Simulation summary

compound; symmetry; system; theory; remark; atomic volume [Å³/atom]; expt.
ditantalum pentoxide; Cmmm; -3% biaxial strain in the (001) plane; DFT-PBE; -; 13.4; unstrained Ta2O5 (Pmmm): volume 12.73 Å³/atom (diffraction)
MnFe2Co; P3m1; -; SevenNet-0 (machine-learned potential); -; 10.7; -
HfTiN; Cmmm; -1% biaxial strain in the (100) plane; DFT-PBEsol; -; 13.4; -
zinc pyroarsenate; C2/m; +1% uniaxial strain along [010]; DFT (r2SCAN); -; 12.0; unstrained Zn2As2O7 (C2/c): volume 12.13 Å³/atom (240 K, diffraction)
layered alpha-lithium aluminium oxide; -; +1.2% biaxial strain in the (0001) plane; DFT-PBE; -; 8.4; unstrained LiAlO2 (P41212): volume 10.52 Å³/atom (diffraction)
Cd2Sb2Te5; P-3m1; +1.5% uniaxial strain along [11-20]; PBE+D3(BJ); -; 29.5; -
α-quartz SiO2; P3121; +1.5% biaxial strain in the (0001) plane; PET-OMAD-S (machine-learned potential); -; 13.2; unstrained SiO2 (P3221): volume 12.56 Å³/atom (298 K, diffraction)
Mn2CoNiGe2; P-6m2; -1% biaxial strain in the (0001) plane; rev-vdW-DF2; -; 12.1; -
AlB3N4; P-4m2; +3% biaxial strain in the (110) plane; GFN1-xTB (tight binding); -; 7.5; -
ZrTiV4Si12; P2; -; MACE-MPA-0 (machine-learned potential); -; 13.5; -
ordered Si0.5Ge0.5; R3m; -2% biaxial strain in the (11-20) plane; MACE-MPA-0 (machine-learned potential); -; 21.2; -
ordered Zr0.25Ti1.75N; Cm; -1% biaxial strain in the (001) plane; GFN1-xTB (tight binding); doubtful: it relaxed to a cell whose proportions differ from the given one's by over 8%; 12.1; -
Ti2IrNiSi2; P21/m; -1.5% uniaxial strain along [001]; DFT-PBE; -; 13.9; -
Pt3ZnO6; Cmmm; +1.5% uniaxial strain along [100]; DFT-PBEsol; -; 11.2; -
SnSi5Ge6; P3m1; -3% biaxial strain in the (0001) plane; SevenNet-l3i5 (machine-learned potential); -; 22.3; -
NbMo3N4; P-6m2; -; DFT-PBE; -; 10.3; -